First-principles data

Formula & Symmetry & Theory & Shear modulus G [GPa] & Young's modulus [GPa] & experiment \\
\hline
Sc3Ir4Zn & P4/mmm & r²SCAN & 90 & 234 & - \\
E-phase TiNiSi & - & r²SCAN & 115 & 286 & - \\
Ca3Pd4P4 (calcium palladium phosphide) & Immm & r²SCAN & 56 & 143 & - \\
Ti5NbC5 (titanium niobium carbide) & C2/m & r²SCAN & 167 & 406 & - \\
NiIrO4 (nickel iridium oxide) & I4_1md & r²SCAN & 94 & 247 & - \\
double perovskite Sr2YSbO6 & - & r²SCAN & 78 & 198 & - \\
CrNbO4 (chromium niobium oxide) & I4_1md & r²SCAN & 107 & 278 & CrNbO4 (alloy, P42/mnm): shear modulus 100 GPa, Young's modulus 253 GPa \\
Ti3AlC4 & Pm-3m & r²SCAN & 155 & 385 & - \\
Ag2HgGeSe2S2 & C2 & r²SCAN & 14 & 39 & - \\
Hf-Ti-Ru compound HfTiRu2 & Fm-3m & r²SCAN & 108 & 277 & - \\
Fe4O5 (iron oxide) & Cmcm & r²SCAN+U & 65 & 176 & - \\
Ti3GeN2 & P6_3/mmc & r²SCAN & 125 & 313 & - \\
chalcopyrite MgSiAs2 & - & r²SCAN & 32 & 83.2 & - \\
RaSrNI & R-3m & r²SCAN+rVV10 & 22 & 57 & - \\
Mn-Ni-Ga compound MnNi4Ga3 & R-3m & r²SCAN & 55 & 148 & - \\
NaYMo2O8 & I-4 & r²SCAN & 40 & 104 & - \\
A15 V3Ir & Pm-3n & r²SCAN & 135 & 344 & - \\
Y2Ir6B (yttrium iridium boride) & Fm-3m & r²SCAN & 123 & 314 & - \\